Calculated properties

formula	space group	system	method	remark	result	lab value
TiN (titanium mononitride)	-	(001)-oriented surface, 8.5 Å film	GGA-PBEsol	doubtful: it includes the strain energy of another functional's geometry	surface energy per unit area 1.61 J m⁻²	-
C (carbon)	-	substitutional Si (SiC) in a sheet, 1 in 32	GGA-PBEsol	-	theoretical energy of the lowest unoccupied state relative to the highest occupied state 0.122 eV	-
In5P2As3	R3m	(11-20) surface, 6.4 Å film	DFT-LDA	-	electron affinity (EA) 4.72 eV	-
CoCuAl intermetallic	F-43m, No. 216	(110)-oriented surface, 5.8 Å film	GGA-PBE	doubtful	DOS within ~0.2 eV of E<sub>F</sub> 0.842 states/eV per atom; spin polarization ratio near the Fermi energy -47.22 %; largest local magnetic moment (spin contribution) 1.376 μB	-
scandium zinc aluminum oxide (ScZnAlO<sub>4</sub>)	R3m, No. 160	-	PBE+U	-	orientationally averaged effective hole mass (harmonic average) 2.392 mₑ	-
Hf<sub>4</sub>Zr<sub>3</sub>ScSi<sub>4</sub>Ge<sub>4</sub>	Cm, No. 8	-	GGA-PBEsol	-	mass per unit volume 8.508 g cm⁻³; ⟨d<sub>NN</sub>⟩ 2.613 angstrom; length of lattice vector a 10.59 angstrom; unit cell dimension b 7.593 angstrom; cell parameter along the c axis 6.971 angstrom; β angle of the conventional unit cell 90.09 °	-
LiGaO<sub>2</sub> (lithium gallium oxide)	I4<sub>1</sub>/amd, No. 141	(001)-oriented surface, 8.5 Å film	r²SCAN	-	ionization energy 5.83 eV	-
NbV2MoO6	R3	Zr substituting for Nb, 1 in 4	r2SCAN+rVV10	doubtful: the moment doesn't fit the electron count, so bands are partly filled on this k-mesh	total magnetic moment per cell 13.27 μB; largest local magnetic moment (spin contribution) 1.969 μB	-
hexagonal WSi2	P6222	(0001) surface, 6.6 Å film	r²SCAN	-	work function 4.28 eV	WSi2 (I4/mmm): work function 4.62 eV
K2ClBr	R-3m	(11-20) surface, 6.9 Å film	GGA-PBE	-	theoretical band gap E<sub>g</sub> 3.77 eV	-
cobalt nickel silicide (CoNi<sub>3</sub>Si<sub>8</sub>)	Pmmm, No. 47	neutral native Co interstitial (Co<sub>i</sub>), 24-atom cell, from the pure elements	GGA-PBE	doubtful: it includes the strain energy of another functional's geometry	formation energy 0.50 eV	-
MnP-type palladium monosilicide	-	neutral Si-on-Pd antisite defect (SiPd), 32-atom cell, Si-rich	GGA-PBEsol	-	formation energy 1.55 eV	-
α-GeSe	Pnma	sheet, 1 layer	r2SCAN+rVV10	-	ionization energy 4.84 eV	GeSe (orthorhombic (GeS-type, Pnma)): ionisation energy 5.47 eV (photoemission)
W<sub>2</sub>Se<sub>3</sub>S	Cm, No. 8	two-dimensional structure, 2 layers	DFT-LDA	-	theoretical band gap E<sub>g</sub> 1.30 eV	-
SnGeO<sub>4</sub>	Cmmm, No. 65	(010)-oriented surface, 13.1 Å film	PBE+D3(BJ)	-	electron affinity (EA) 6.55 eV	-
tungsten molybdenum silicide (WMoSi<sub>4</sub>)	Cmmm, No. 65	(100)-oriented surface, 11.4 Å film	GGA-PBE	-	work function 4.23 eV	-
Ti<sub>3</sub>GaAl<sub>2</sub> intermetallic	P2/m, No. 10	(001)-oriented surface, 13.9 Å film	GGA-PBE	-	work function 4.37 eV	-
TiAs<sub>2</sub> (titanium diarsenide)	Pnnm, No. 58	(010)-oriented surface, 9.8 Å film	GGA-PBEsol	-	surface energy per unit area 1.18 J m⁻²	-
In<sub>3</sub>SbBi<sub>2</sub>	P3m1, No. 156	Ge on the In site (GeIn) (next to 1 Bi and 3 Sb), 16.7% Ge	GGA-PBEsol	-	DOS within ~0.4 eV of E<sub>F</sub> 0.186 states/eV per atom	-
calcium vanadium tantalum oxide (Ca<sub>2</sub>VTaO<sub>6</sub>)	P4/mmm, No. 123	-	GGA-PBE	-	DOS within ~0.4 eV of E<sub>F</sub> 0.242 states/eV per atom; spin polarization ratio near the Fermi energy 62.81 %; largest local magnetic moment (spin contribution) 1.611 μB	-
BeGeAs2	I-42d	-	PET-OMat-S (machine-learned potential)	-	B<sub>0</sub> 67 GPa	-
Pb<sub>5</sub>Se<sub>2</sub>Te<sub>3</sub>	C2/m, No. 12	(010)-oriented surface, 6.3 Å film	SevenNet-0 (machine-learned potential)	-	surface energy per unit area 0.09 J m⁻²	-
CsCl-type LiAg	Pm-3m, No. 221	(110)-oriented surface, 6.7 Å film	GGA-PBE	-	⟨d<sub>NN</sub>⟩ 2.699 angstrom; geometric slab thickness excluding atomic radii 4.709 angstrom; separation of the closest pair of atoms 2.642 angstrom	-
Bi<sub>3</sub>SbSe<sub>2</sub>Te<sub>4</sub>	Cm, No. 8	two-dimensional structure, 1 layer	SevenNet-0+D3(BJ) (machine-learned potential)	-	energy of cleavage 0.47 J m⁻²	-
vanadium cobalt nickel silicide (VCoNiSi<sub>3</sub>)	R3m, No. 160	neutral Co-on-Si antisite defect (Co<sub>Si</sub>) (next to 3 Co and 1 Ni), 24-atom cell	GGA-PBE	-	total magnetic moment per cell 1 μB; largest local magnetic moment (spin contribution) 0.953 μB	-
hafnium zirconium tungsten nitride (Hf<sub>3</sub>ZrW<sub>2</sub>N<sub>6</sub>)	R3, No. 146	-	SevenNet-0 (machine-learned potential)	-	C<sub>44</sub> 84.33 GPa; max. Γ phonon freq. (computed cell) 597.5 1/cm; Poisson's ratio (Voigt–Reuss–Hill average) 0.314; longitudinal acoustic velocity (polycrystalline average) 5.365 km s⁻¹; aggregate shear-wave velocity V<sub>S</sub> 2.794 km s⁻¹; Debye characteristic temperature from elastic data 415.8 K	-
AuGaO3	Cc	(010) surface, 18.8 Å film	PBE+D3(BJ)	-	ionization energy 6.34 eV	-
Hf<sub>3</sub>ZrS<sub>4</sub>Se<sub>4</sub>	Pm, No. 6	two-dimensional structure, 2 layers	PBE+D3(BJ)	-	⟨d<sub>NN</sub>⟩ 2.585 angstrom; out-of-plane distance between the outermost atoms 9.272 angstrom; mean interlayer distance 5.973 angstrom	-
Ru (ruthenium metal)	-	(10-10)-oriented surface, 9.4 Å film	PW91	doubtful: it includes the strain energy of another functional's geometry	surface energy per unit area 2.96 J m⁻²	-
SnSi<sub>4</sub>C<sub>5</sub>	Cm, No. 8	neutral C vacancy (VC) (site 1 of 5), 30-atom cell	r²SCAN	doubtful	total magnetic moment per cell 2 μB	-
fluorite-type cobalt disilicide	Fm-3m, No. 225	(111)-oriented surface, 9.2 Å film	DFT-LDA	-	DOS within ~0.2 eV of E<sub>F</sub> 0.725 states/eV per atom	-
TaMoTe4	-	sheet	GGA-PBEsol	-	length of lattice vector a 3.532 angstrom; unit cell dimension b 6.112 angstrom; ⟨d<sub>NN</sub>⟩ 2.725 angstrom; out-of-plane distance between the outermost atoms 3.800 angstrom; avg. distance from Te to its 3 NNs 2.745 angstrom	-